DFT results

GeBi2STe3, sheet by HSE06 hybrid DFT (remark: doubtful) -> electron affinity (EA) 4.88 eV
ZrPtS4, sheet by DFT-LDA -> electron affinity (EA) 5.42 eV
α-HGaO2 [Pnma], under uniaxial strain of -0.75% in the [010] direction by GGA-PBEsol -> lattice parameter a 9.825 Å, lattice parameter b 2.953 Å, lattice parameter c 4.477 Å, D_calc 5.252 g cm⁻³, mean nearest-neighbor separation 1.385 Å, minimum first-shell distance around H 1.043 Å [measured: HGaO2 (Pnma): a = 9.779, b = 2.966, c = 4.516 Å (diffraction, on the paper's own axes); unstrained HGaO2 (orthorhombic, Pnma): density = 5.23 g/cm³ (298 K)]
GeSi2N4 [Pm], +3% (001) biaxial strain by MACE-MPA-0 (machine-learned potential) -> volume per atom 11.7 Å³/atom